Computed values

## triclinic LiPb2NiO6 (No. 1)
r2SCAN meta-GGA results
average volume per atom: 11.6 A^3/atom

## triclinic ordered Hf0.5Zr0.5O2 (No. 2)
r2SCAN meta-GGA results
average volume per atom: 11.7 A^3/atom

## cubic BaRuGa3 (No. 221)
r2SCAN meta-GGA results
average volume per atom: 22.6 A^3/atom

## Bi3SbSe6 (R3m)
r2SCAN+rVV10 results
average volume per atom: 28.6 A^3/atom

## monoclinic Bi4Ti3O12 (No. 9)
r2SCAN meta-GGA results
average volume per atom: 12.9 A^3/atom
experiment: Bi4Ti3O12 (Fmmm): volume 12.97 Å³/atom (diffraction)

## orthorhombic Y3BiTe2 (No. 71)
r2SCAN+rVV10 results
average volume per atom: 29.7 A^3/atom

## hexagonal Y3GeN2 (No. 194)
r2SCAN meta-GGA results
average volume per atom: 17.6 A^3/atom

## α-Sr2V2O7 (P-1)
r2SCAN meta-GGA results
average volume per atom: 14.5 A^3/atom
experiment: Sr2V2O7 (P41): volume 14.50 Å³/atom (diffraction)

## sulvanite Cu3NbTe4 (No. 215)
r2SCANh results
average volume per atom: 26.6 A^3/atom

## cubic CaRh4Bi12 (No. 204)
r2SCAN meta-GGA results
average volume per atom: 27.4 A^3/atom

## orthorhombic Tl2Ag2GeTe4 (No. 72)
r2SCAN meta-GGA results
average volume per atom: 31.9 A^3/atom

## monoclinic HgAu2SnTe3S (No. 8)
r2SCAN+rVV10 results
average volume per atom: 29.9 A^3/atom

## EuGe2-type CaSi2 (P-3m1)
r2SCAN+rVV10 results
average volume per atom: 21.2 A^3/atom
experiment: volume 22.25 Å³/atom (diffraction)

## Rb3Se5 (P1)
r2SCAN+rVV10 results
average volume per atom: 34.7 A^3/atom

## monoclinic Mg2TeO5 (No. 15)
r2SCAN+rVV10 results
average volume per atom: 11.0 A^3/atom

## triclinic Y7RhZr8N16 (No. 2)
DFT (PBEsol) results
average volume per atom: 12.7 A^3/atom

## monoclinic Lu12BiSb3O28 (No. 12)
r2SCANh results
average volume per atom: 12.7 A^3/atom

## elpasolite Cs2NaScF6 (Fm-3m)
r2SCAN+rVV10 results
average volume per atom: 16.7 A^3/atom

## monoclinic Tb2FeSi2 (No. 12)
r2SCAN meta-GGA results
average volume per atom: 19.6 A^3/atom
experiment: volume 19.24 Å³/atom (diffraction)

## Dy2MoO6 (C2/c)
HSE06 hybrid DFT results
average volume per atom: 12.7 A^3/atom
experiment: volume 12.88 Å³/atom (diffraction)

## rhombohedral Bi25AlO39 (No. 146), ISPIN = 1
r2SCAN meta-GGA results
average volume per atom: 16.4 A^3/atom

## BiOS (I4/mmm)
vdW-DF3-opt2 results
average volume per atom: 18.9 A^3/atom

## monoclinic ZrSnF6 (No. 13)
r2SCAN meta-GGA results
average volume per atom: 13.9 A^3/atom
experiment: volume 13.83 Å³/atom (295 K, diffraction)

## cubic UNi4Zn (No. 216)
r2SCAN meta-GGA results
average volume per atom: 13.3 A^3/atom

## monoclinic Ca2HgSe3 (No. 15)
r2SCAN+rVV10 results
average volume per atom: 25.1 A^3/atom

## orthorhombic Ba2ZnSb2 (No. 72)
r2SCAN+rVV10 results
average volume per atom: 35.5 A^3/atom
experiment: volume 35.37 Å³/atom (200 K, diffraction)

## monoclinic V3Si2O8 (No. 7)
r2SCAN+U results
average volume per atom: 10.1 A^3/atom

## rhombohedral Be15CrS16 (No. 160)
r2SCAN meta-GGA results
average volume per atom: 14.9 A^3/atom

## orthorhombic TcP3 (No. 62)
r2SCAN+rVV10 results
average volume per atom: 15.3 A^3/atom

## triclinic Hg3GeO4 (No. 1)
r2SCAN meta-GGA results
average volume per atom: 18.4 A^3/atom

## Sc3CoC4 (Immm)
r2SCAN+rVV10 results
average volume per atom: 11.0 A^3/atom
experiment: volume 11.11 Å³/atom (293 K, diffraction)

## Sr2Cu6P5 (I4/mmm)
DFT (PBEsol) results
average volume per atom: 15.3 A^3/atom
experiment: volume 16.06 Å³/atom (293 K, diffraction)